DFT results

compound, space group, system, experiment, functional, remark, result
LiRhPtBi, "F-43m, cubic", -, -, PET-OMAD-S (machine-learned potential), -, lowest Γ-point phonon frequency excluding acoustic modes (imaginary reported as negative) 98.25 cm-1
ordered Ge₀.₂₅Si₀.₇₅, "Pmn2₁, orthorhombic", "+1.5% biaxial strain in the (001) plane, other dimensions held", -, PBEsol, -, theoretical band gap Eg 0.3 eV
Nb₂CN, "Pmmm, orthorhombic", +0.75% uniaxial strain along [010], -, PBE, -, density of states within about 0.4 eV of the Fermi energy 0.427 states/eV per atom; E(ε) − E(0) 0.740 meV atom⁻¹; stress along the uniaxial loading direction (positive for tension) 3.044 GPa
defect chalcopyrite cadmium aluminum sulfide, -, +2.4% biaxial strain in the (110) plane, -, r²SCAN, doubtful, harmonic average of the effective mass of holes over crystal directions 1.579 m₀
ordered In₀.₅Ga₁.₅O₃, "R3, rhombohedral", +2% biaxial strain in the (0001) plane, -, PET-OMAD-S (machine-learned potential), -, E(ε) − E(0) 10.29 meV atom⁻¹; average in-plane stress (tensile positive) 7.711 GPa
ordered Cs₀.₅K₀.₅Cl, "R-3m, rhombohedral", "+1% biaxial strain in the (0001) plane, other dimensions held", -, PBEsol, -, E(ε) − E(0) 0.530 meV atom⁻¹; average in-plane stress (tensile positive) 0.332 GPa
AlVO4, Cmmm, -, -, PBE, without LO-TO splitting, highest phonon wavenumber at q = 0 (without LO–TO splitting) 790 cm-1
ordered In₀.₅Ga₀.₅As, "P3m1, trigonal", -, -, r²SCAN, -, average volume per atom 26 Å3/atom
FeB-type titanium monoboride, -, -1% biaxial strain in the (001) plane, unstrained TiB (Pnma): volume = 10.67 Å³/atom (diffraction), PBEsol, -, average volume per atom 10 Å3/atom
BaSr2MgGe2O8, P-3m1, -4.5% biaxial strain in the (0001) plane, -, PBE+D3(BJ), doubtful, harmonic average of the effective mass of holes over crystal directions 1.373 m₀
WMoS2Se2, P-6m2, -, -, rev-vdW-DF2, -, average volume per atom 19 Å3/atom
La₂CoAlO₆, "P4/mmm, tetragonal", -, -, WC, doubtful, largest single-site spin moment (m_max) 1.002 μB
NbN, Fm-3m, -, NbN (phase not stated): formation enthalpy = -59 kcal/mol (298 K), LDA, doubtful: it includes the strain energy of another functional's geometry, ΔEf -1.4 eV per atom
CoNiSi₄, "C2/m, monoclinic", -3% biaxial strain in the (010) plane, -, PBE, -, density of states within about 0.4 eV of the Fermi energy 0.193 states/eV per atom; average in-plane stress (tensile positive) -11.01 GPa
NaCdSb, P4/nmm, -, -, PET-OMAD-S (machine-learned potential), -, incompressibility 29 GPa
GeSi4C4Sn, P3m1, +0.8% biaxial strain in the (11-20) plane, -, LDA, -, density of states within about 0.2 eV of the Fermi energy 0.146 states/eV per atom